First-principles data

| Compound | Symmetry | Case | lab value | Theory | Remark | Result |
|---|---|---|---|---|---|---|
| orthorhombic Sc4GeS3 | Pmmm, #47 | - | - | DFT (r2SCAN) | - | mass density 3.89 g/cm3; energy above the lowest-energy combination of other phases 14 meV per atom; DOS at the Fermi level 0.37 per eV per atom |
| Y2Sc3Se5 | P3m1 | - | - | DFT (r2SCAN) | - | formation energy from the elements -1.90 eV/atom |
| LaSbO | P21/m | - | - | r2SCAN, with independent particles | - | film extinction coefficient at 193 nm 1.52; index of refraction of the film at 193 nm 1.54; thickness giving an optical density (OD) of 3 at a wavelength of 193 nm 71 nm |
| monoclinic ordered GeTe0.75Se0.25 | P2/c, #13 | - | - | hybrid DFT (HSE06) | - | valence-band Nv*K* at the HSE06 level 2.7; smallest principal hole effective mass (HSE06) 0.06 m0; maximum effective mass of holes over all directions with the HSE06 hybrid functional 0.36 m0; smallest HSE06 direct gap between the top two valence bands near the band edge 0.04 eV; assured Nv*K* for holes (HSE06) 2.7; assured hole density-of-states effective mass (HSE06) 0.19 m0 |
| zinc blende BeS | F-43m, #216 | - | density 2.36 g/cm³ (cubic, 298 K), cohesive energy 824 kJ/mol (heats of formation) | DFT (r2SCAN) | - | mass density 2.35 g/cm3; energy above the lowest-energy combination of other phases -1225 meV per atom; cohesive energy per atom 4.59 eV/atom |
| hexagonal Ti3C2Se | P63/mmc, #194 | - | - | DFT (r2SCAN) | - | magnetic moment per atom 0.00 μB/atom |
| triclinic BaB3N3F2 | P-1, #2 | - | - | hybrid DFT (HSE06) | - | theoretical VBM–CBM gap 5.72 eV |
| monoclinic Li5SbO5 | C2/m, #12 | - | - | r2SCAN, without spin-orbit coupling, over all directions | - | electron effective mass m* 0.53 m0 |
| tetragonal NaLaO2 | I41/amd, #141 | - | - | hybrid DFT (HSE06) | - | theoretical minimum vertical gap between the valence and conduction bands 4.74 eV; theoretical band gap including spin-orbit coupling 4.63 eV |
| rhombohedral V2Al2C | R-3m, #166 | spin-orbit: if heavy | - | DFT (r2SCAN) | - | 300 K resistivity of 8-nm-wide square nanowires from r2SCAN, corrected for spin-orbit interaction where applicable 35.1 μΩ-cm |
| triclinic MnTiGeO5 | P-1, #2 | - | - | r2SCAN+U | - | volume per atom 12.1 A^3/atom |
| Na4ZnO3 | Cc | - | - | DFT (r2SCAN) | - | volume per atom 14.7 A^3/atom |
| cubic Sc3SnN | Pm-3m, #221 | - | - | DFT (PBEsol) | - | shear modulus 84 GPa; tensile modulus 204 GPa |
| tetragonal Pt2VO6 | I4/m, #87 | - | - | r2SCAN+U | the magnetic order is undecided | magnetic moment per atom 0.00 μB/atom |
| monoclinic BaSrTh2V4O12 | Pm, #6 | - | - | DFT (r2SCAN) | - | maximum local magnetic moment 1.43 μ_B; magnetisation μ0M 0.00 T; energy change from FM to the most stable non-FM ordering -26 meV per magnetic atom |
| monoclinic BaB6O4N4 | C2/c, #15 | temperature: 300 | - | Boltzmann equation in r2SCAN | - | mean fractional phonon linewidth ⟨Γ/ω⟩ at T = 300 K from r²SCAN 2.8 %; r2SCAN BTE coherent share of κ_lat at 300 K 8.16 % |
| CaCu2O3 | Pmmn | - | ordered moment 0.2 μB (orthorhombic pseudo-ladder, single crystal, for Cu, neutron diffraction) | r2SCAN+U+rVV10 | - | maximum local magnetic moment 0.60 μ_B; magnetisation μ0M 0.00 T; energy change from FM to the most stable non-FM ordering -124 meV per magnetic atom |
| tetragonal KLiMgSbP | P4/nmm, #129 | (1 0 0) face | - | r2SCAN+rVV10 | - | WF 3.25 eV |
| cinnabar-type HgTe | - | temperature: 300, bands: hse06, carriers: electrons, doping: 19 | HgTe (F-43m): electron mobility 22000 cm²/(V s) (295 K) | AMSET without the carriers' screening of phonons (r2SCAN's bands fitted to HSE06's, with spin-orbit coupling) | - | μe (AMSET, 300 K) 100 cm² V⁻¹ s⁻¹; AMSET electron mobility along the second-best axis at 300 K 78 cm² V⁻¹ s⁻¹; ratio of POP to total scattering rate for electrons in the pristine crystal at T = 300 K 98 %; Fröhlich scattering rate for electrons in the pristine material at 300 K 63.3 per ps; electron mobility at n = 10¹⁹ cm⁻³ and 300 K (AMSET) 100 cm² V⁻¹ s⁻¹; electrical conductivity at an electron concentration of 10¹⁹ cm⁻³ and 300 K (AMSET) 160 S/cm |
| Nb5Ge3 | I4/mcm | - | - | DFT (r2SCAN) | - | upshift of the highest-wavenumber Raman line at 1% compressive linear strain 16.2 1/cm |
| NaBi3 | Pmmm | - | - | r2SCAN, for the best-conducting or the mean polarisation | - | Epl of the lowest plasmon mode (best-conducting or average polarization) 4.66 eV |
| orthorhombic NaCaIn2S4 | Imma, #74 | - | - | DFT (r2SCAN) | - | magnetic moment per atom 0.00 μB/atom |
| triclinic RbMo2O4 | P1, #1 | - | - | DFT (r2SCAN) | - | volume per atom 14.1 A^3/atom |
| Mg2Nb2O7 | C2/c | - | - | hybrid DFT (HSE06) | - | formation energy from the elements -2.80 eV/atom |